Computed values

crystal; symmetry; system; method; remark; volume per atom [Å^3/atom]; measured
RbCd₄P₂As; No. 166; -; PET-OMat-S (machine-learned potential); -; 27; -
Cd7S2Se2Te3; C2/m; -; r2SCAN meta-GGA; -; 25; -
Rb4AuI2Cl; P2/m; -; DFT (PBEsol); -; 43; -
YInRu₂O₇; No. 74; -; r2SCAN meta-GGA; not the ground state; 12; -
Hf₆Al₂PN; No. 12; -; r2SCAN meta-GGA; -; 18; -
Sr3HfTiMnO9; P3m1; -; DFT (PBEsol); -; 12; -
Mg7CdO8; R-3m; -; MACE-MPA-0 (machine-learned potential); -; 10; -
In3GaO; Pm-3m; -; DFT-LDA; -; 21; -
CaAs; No. 189; -; PET-MAD-S 1.6 (machine-learned potential); -; 26; volume 26.39 Å³/atom (diffraction)
Pb₂Pt₂SSe₃; No. 99; -; DFT (PBEsol); -; 22; -
LaCoZn3; Pm-3m; -; SevenNet-l3i5 (machine-learned potential); -; 19; -
EuPd2Si2; P4/nmm; -; MS-B86bl; -; 18; -
Li₃AgLu₄Se₈; No. 164; -; DFT (PBEsol); -; 22; -
Ga2Al2NP3; Cm; -1% biaxial strain in the (100) plane; r2SCAN meta-GGA; -; 17; -
TaRuCoAl₉; No. 146; -; DFT (PBEsol); -; 15; -
Ti2Zr2O; P4/mmm; -; BEEF-vdW; -; 17; -
PdPtOCl2; C2/c; -; MACE-MPA-0 (machine-learned potential); doubtful: it relaxed to a cell whose proportions differ from the given one's by over 8%; 22; -
Cs₂PtTeO₆; No. 164; -; revTPSS; -; 20; -
TiNi₃; No. 59; -; MEAM (force field); -; 12; TiNi3 (P63/mmc): volume 11.67 Å³/atom (diffraction)
ScInAlN3; P3m1; +2.4% uniaxial strain along [0001]; r2SCAN meta-GGA; -; 14; -
CaCuTe2; P4/mmm; -; MACE-MPA-0 (machine-learned potential); -; 28; -
Co₉CuSn₂; No. 164; -; HSE06 hybrid DFT; doubtful; 13; -
Mg₂PdAl; No. 123; -1.2% uniaxial strain along [100]; LAK; -; 17; -
MoSiC2; P-4m2; at 5 GPa; TPSS; -; 12; -
PbZn4S3Se2; I-4m2; -; r2SCAN meta-GGA; -; 23; -
Pb2CdSnTe4; Cmmm; -; PET-MAD-S 1.6 (machine-learned potential); -; 33; -
NaDySSe; R3m; -; DFT (PBEsol); -; 23; -
La₃TiSb₅; No. 193; -; PET-OMat-S (machine-learned potential); -; 28; -
HfZr4Hg; P4/mmm; -; DFT-LDA; -; 21; -
Ta₇Ge; No. 200; -; WC; -; 18; -
La₄FeCuCo₂Ge₈; No. 8; at 5 GPa; DFT (PBEsol); -; 18; -
Cs₃Tl₂GaO₆; No. 12; +0.75% biaxial strain in the (010) plane; DFT (PBEsol); -; 17; -